crystal & space group & experiment & theory & r2SCAN band gap without spin-orbit coupling [eV] \\
\hline
SrHCl$_{3}$ & P2$_{1}$/c & - & DFT (r2SCAN) & 6.19 \\
RbIn(SO$_{4}$)$_{2}$ & C2/m & - & DFT (r2SCAN) & 4.82 \\
C$_{10}$H$_{20}$N$_{2}$O$_{2}$ & P$\bar{1}$ & - & DFT (r2SCAN) & 4.84 \\
KAuCl₂ & R3̄m, #166 & - & DFT (r2SCAN) & 3.22 \\
C14H10O2N2Cl2 & P-1 & - & DFT (r2SCAN) & 1.96 \\
lithium hexafluoroarsenate(V) & R$\bar{3}$ & - & DFT (r2SCAN) & 6.73 \\
HgAuF5 & P-1 & - & DFT (r2SCAN) & 1.82 \\
Rb$_{3}$Tl$_{2}$I$_{5}$ & C2/m & - & DFT (r2SCAN) & 3.46 \\
LaPdSb & F$\bar{4}$3m & - & DFT (r2SCAN) & 0.46 \\
Ru2AsP3 & Pm & - & DFT (r2SCAN) & 0.45 \\
C₂H₄AlCl₄Cu & Pna2₁, no. 33 & - & DFT (r2SCAN) & 3.89 \\
Ag$_{2}$InGaTe$_{4}$ & I$\bar{4}$ & AgGa0.5In0.5Te2 (alloy, I-42d): band gap = 1.16 eV (film, 295 K, optical absorption edge) & DFT (r2SCAN) & 0.71 \\
CaB$_{5}$O$_{7}$F$_{3}$ & Cmc2$_{1}$ & - & DFT (r2SCAN) & 7.56 \\
BiZnVO$_{5}$ & P2$_{1}$/c & - & DFT (r2SCAN) & 3.28 \\
Ag$_{2}$TeO$_{5}$ & Cc & - & DFT (r2SCAN) & 0.57 \\
C15H17N5O2 & P-1 & - & DFT (r2SCAN) & 3.77 \\
disilicon hexabromide & C2/m & - & DFT (r2SCAN) & 4.48 \\
C12H21NO4 & P1 & - & DFT (r2SCAN) & 5.19 \\
NaTl$_{2}$InCl$_{4}$ & P2/m & - & DFT (r2SCAN) & 1.62 \\
C18H16N2PtS2 & Cc & - & DFT (r2SCAN) & 2.15 \\
Ba$_{2}$As$_{3}$O$_{6}$Br & P2$_{1}$/m & - & DFT (r2SCAN) & 4.01 \\
Cd$_{2}$GeP$_{4}$ & Pnma & - & DFT (r2SCAN) & 0.86 \\
CeOsP$_{2}$ & R$\bar{3}$m & - & DFT (r2SCAN) & 0.26 \\
RbPoS3 & P-1 & - & DFT (r2SCAN) & 1.00 \\
calcium metavanadate & C222 & - & DFT (r2SCAN) & 2.90 \\
InMoO$_{4}$ & P$\bar{3}$m1 & - & DFT (r2SCAN) & 3.36 \\
argyrodite Ag$_{7}$PSe$_{6}$ & - & - & DFT (r2SCAN) & 0.84 \\
Ag$_{3}$B$_{6}$O$_{10}$I & Pnma & - & DFT (r2SCAN) & 3.03 \\
YAsO$_{3}$ & P2$_{1}$/m & - & DFT (r2SCAN) & 3.05 \\
Ba$_{2}$ZnF$_{6}$ & Cmce & - & DFT (r2SCAN) & 5.77 \\
K2Ni3Se4 & Fmmm & - & DFT (r2SCAN) & 0.57 \\
C$_{20}$H$_{6}$F$_{12}$O$_{12}$S$_{4}$ & P$\bar{1}$ & - & DFT (r2SCAN) & 2.54 \\